First-principles data

| compound | space group | case | functional | remark | result | measured |
|---|---|---|---|---|---|---|
| ordered Zr₀.₂₅Ti₀.₇₅Se₂ | R-3m | - | LDA | - | density of states within about 0.4 eV of the Fermi energy 0.305 states/eV per atom | - |
| C22H12S2 | P21 | - | GW (G0W0@PBEsol) | - | theoretical band gap Eg 2.87 eV | - |
| SrPtCl₆ | R-3m | - | HSE06+D3 | doubtful: it relaxed to a cell whose proportions differ from the given one's by over 8% | theoretical minimum direct band gap 3.155 eV; hole effective mass (harmonic mean over directions) 2.335 m0 | - |
| Cu₂HgSiSSe₃ | Cm | - | PBEsol | - | lowest zone-center optical phonon frequency (negative if imaginary) 34.05 cm^-1 | - |
| Rh₂RuAl₄ | R3m | - | r2SCAN+rVV10 | doubtful: the average over energy may be far from the value at the Fermi level itself, and can even change the other way | density of states within about 0.2 eV of the Fermi energy 0.582 states/eV per atom | - |
| CuInBr₄ | C2/m | - | optB88-vdW | - | G_Hill 9.49 GPa; Young's modulus E in the Hill approximation 24.92 GPa; Hill-averaged Poisson ratio 0.312 | - |
| ordered PtS₁.₆Se₀.₄ | P-3m1 | - | HSE06+D3 | - | a-axis lattice constant 3.563 Å; lattice parameter c 26.13 Å; ρ 8.033 g/cc; average nearest-neighbour interatomic distance 2.396 Å; minimum distance from Pt to its nearest neighbors 2.377 Å; maximum distance from Pt to its first-shell neighbors 2.469 Å | - |
| ordered PtS₁.₅Te₀.₅ | P-1 | at 0.5 GPa | PBEsol | - | theoretical band gap Eg 0.00 eV | - |
| Ca₂Ni₂O₅ | P4/mmm | - | PET-OMAD-S (machine-learned potential) | - | V/N 11.0 Å³ per atom | - |
| SrLaRu2Ge2 | P4mm | +2.25% shear strain between [100] and [001] | r2SCAN+SOC | - | density of states within about 0.2 eV of the Fermi energy 0.692 states/eV per atom | - |
| Cr₄SiN₃ | P6₃/mmc | - | r²SCAN | not the ground state | magnetic moment per atom 1.21 μ_B/atom | - |
| Fe₃CoPt₂ | P2/m | under biaxial strain of -3.6% in the (010) plane | EAM (force field) | - | strain energy 24.63 meV atom⁻¹; average of the two in-plane principal stresses (tension taken as positive) -8.712 GPa | - |
| C₅FeO₅ | C2/c | - | rVV10 | - | V/N 15.2 Å³ per atom | volume = 16.01 Å³/atom (diffraction) |
| Ta₃Ag | Cmmm | at 8 GPa | PET-OMat-S (machine-learned potential) | - | G_Hill 60.88 GPa; Young's modulus E in the Hill approximation 165.7 GPa; Hill-averaged Poisson ratio 0.360; isotropic aggregate VP 4.223 km s⁻¹; polycrystalline transverse sound velocity 1.973 km s⁻¹; Debye temperature from elastic constants 255.8 K | - |
| CsCuSe | P6₃/mmc | - | WC | - | theoretical minimum direct band gap 0.315 eV | - |
| Ca₂UP₂O₁₀ | C2/m | - | HISS | - | theoretical minimum direct band gap 5.343 eV; hole effective mass (harmonic mean over directions) 2.830 m0 | - |
| YbPd2Pt | P4/mmm | - | HSE06 | - | theoretical band gap Eg 0.00 eV | - |
| Cd₄SnO₅ | I4 | lattice fixed to that of Cd₄ZnO₅ | r²SCAN | - | average nearest-neighbour interatomic distance 2.220 Å; mean distance d_avg of the 5 nearest atoms from the Sn site 2.283 Å | - |
| CaAgBi | P4/nmm | - | r²SCAN | - | ρ 7.345 g/cc; average nearest-neighbour interatomic distance 3.091 Å; a-axis lattice constant 4.649 Å; lattice parameter c 7.467 Å; mean distance d_avg of the 12 nearest atoms from the Ag site 3.184 Å | - |
| Mg₄Mn₃S₆Se | R3m | - | HSE06 | - | magnetic moment per atom 1.07 μ_B/atom | - |
| Hf₂Sn₃S₂Se₈ | P3m1 | - | HSE06+D3 | - | a-axis lattice constant 3.754 Å; lattice parameter c 31.50 Å; ρ 6.087 g/cc; average nearest-neighbour interatomic distance 2.649 Å; minimum distance from Sn to its nearest neighbors 2.591 Å; maximum distance from Sn to its first-shell neighbors 2.684 Å | - |
| ZnTe | P6₄22 | - | SevenNet-l3i5 (machine-learned potential) | - | enthalpy of formation -0.33 eV/atom | ZnTe (F-43m): formation enthalpy = -120 kJ/mol (298 K, thermochemical tables) |
| RhPdIn₂ | P4/mmm | P4/mmm starting geometry (form 1) | LDA | - | enthalpy of formation -0.47 eV/atom | - |
| Ca₃Au₂Zn₂Sb₄ | P-3m1 | - | r²SCAN | - | V/N 25.8 Å³ per atom | - |
| Co₂PtSiO₄ | Fmm2 | - | HSE06 | - | ρ 6.890 g/cc; average nearest-neighbour interatomic distance 1.791 Å; a-axis lattice constant 6.425 Å; cell length b 6.747 Å; lattice parameter c 9.007 Å; mean distance d_avg of the 2 nearest atoms from the Pt site 2.016 Å | - |
| Ca₂CuF₈ | C2/m | under biaxial strain of +2% in the (010) plane | AM05 | - | maximum local spin moment 0.499 μ_B | - |
| Ta₂VWN₄ | P3m1 | under biaxial strain of -2.4% in the (0001) plane | r²SCAN | - | V/N 9.7 Å³ per atom | - |
| Ti₈FeCo₃In₄ | P1 | at 4 GPa | r²SCAN | - | maximum distance from In to its first-shell neighbors 3.107 Å; (V − V0)/V0 -3.250 % | - |
| AgCu₂Al₄ | R-3m | lattice fixed to that of AgCu₂Sn₄ | HISS | - | density of states within about 0.2 eV of the Fermi energy 0.303 states/eV per atom | - |
| Ta2RuPt | Cmmm | +1.6% uniaxial strain along [001] | PBEsol | - | density of states within about 0.2 eV of the Fermi energy 0.543 states/eV per atom; strain energy 2.181 meV atom⁻¹; longitudinal stress in uniaxial tension (+) or compression (−) 3.139 GPa | - |
| Co6CuAg | Pmm2 | - | PBEsol+DMFT | - | largest screened d-shell local moment in the paramagnetic phase 1.368 μ_B; maximum instantaneous local moment of a d shell 1.780 μ_B; quasiparticle mass enhancement 3.501 | - |
| chalcopyrite AgInTe₂ | - | - | PBEsol0 | - | theoretical minimum direct band gap 1.423 eV | smallest direct gap = 1.12 eV (300 K, absorption) |